cubic Laves phase yttrium dialuminide by r2SCAN+D3 => atomic volume 20 A^3/atom
RbC8 (space group Fddd) by revTPSS => atomic volume 13 A^3/atom
orthorhombic mercuric sulfate (space group Pmn21, No. 31) by optB88-vdW => atomic volume 13 A^3/atom; vs experiment: volume 12.65 Å³/atom (diffraction)
hexagonal Hg3AsS4Cl (space group P63mc, No. 186) by r2SCAN-L => atomic volume 25 A^3/atom
chalcopyrite magnesium silicon phosphide by r2SCAN meta-GGA => atomic volume 21 A^3/atom; vs experiment: volume 20.65 Å³/atom (diffraction)
CeNi2Al3 (space group P6/mmm) by BLYP => atomic volume 17 A^3/atom
rock-salt rubidium iodide (space group Fm-3m, No. 225) by r2SCAN+rVV10 => atomic volume 49 A^3/atom; vs experiment: volume 49.47 Å³/atom (diffraction)
elpasolite cesium silver antimony chloride by rVV10 => atomic volume 31 A^3/atom; vs experiment: volume 30.32 Å³/atom (213 K, diffraction)
Cr2(SO4)3 (space group R-3) by r2SCAN0 => atomic volume 12 A^3/atom; vs experiment: volume 12.30 Å³/atom (diffraction)
RbY(TeO3)2 (space group Pnma) by B3LYP => atomic volume 20 A^3/atom; vs experiment: volume 17.90 Å³/atom (298 K, diffraction)
orthorhombic CsGdZnTe3 (space group Cmcm, No. 63) by revPBE => atomic volume 40 A^3/atom; vs experiment: volume 35.98 Å³/atom (153 K, diffraction)
α-uranium disilicide by B3LYP => atomic volume 20 A^3/atom; vs experiment: volume 18.14 Å³/atom (diffraction)
monoclinic BaIn2O4 (space group P21/c, No. 14) by B3LYP => atomic volume 15 A^3/atom; vs experiment: volume 14.68 Å³/atom (diffraction)
Li2WO4 (space group R-3) by DFT (PBEsol) => atomic volume 14 A^3/atom; vs experiment: volume 13.61 Å³/atom (diffraction)
cubic Li2Pt3B (space group P4332, No. 212) by vdW-DF3-opt2 => atomic volume 13 A^3/atom; vs experiment: volume 12.84 Å³/atom (diffraction)
calomel (mercury(I) chloride) by r2SCAN0 => atomic volume 28 A^3/atom; vs experiment: volume 27.35 Å³/atom (diffraction)
monoclinic KAsSe2 (space group Cc, No. 9) by r2SCAN0 => atomic volume 32 A^3/atom; vs experiment: KAsSe2 (P1): volume 30.79 Å³/atom (diffraction)
body-centered cubic vanadium by DFT (PBE) => atomic volume 13 A^3/atom; vs experiment: volume 13.94 Å³/atom (diffraction)
EuIn2As2 (space group P63/mmc) by PBE0 => atomic volume 28 A^3/atom; vs experiment: volume 27.42 Å³/atom (90 K, diffraction)
rhombohedral PtTe (space group R-3m, No. 166) by r2SCAN meta-GGA => atomic volume 24 A^3/atom; vs experiment: volume 22.65 Å³/atom (diffraction)
GdScS3 (space group Pnma) by BEEF-vdW => atomic volume 22 A^3/atom; vs experiment: volume 21.24 Å³/atom (diffraction)
orthorhombic KAg11V4O16 (space group Pbca, No. 61) by revPBE => atomic volume 16 A^3/atom
orthorhombic divanadium carbide (space group Pbcn, No. 60) by PBE+D3 => atomic volume 11 A^3/atom; vs experiment: volume 10.99 Å³/atom (diffraction)
monoclinic Ba3V4O13 (space group C2/c, No. 15) by DFT (PBEsol) => atomic volume 17 A^3/atom; vs experiment: volume 16.68 Å³/atom (diffraction)